Benchmark for C8H12O2 (P21/c)

Volume: experiment: 8.02 Å³/atom (223 K, diffraction) | calculated: r2SCAN+rVV10 7.32 Å³/atom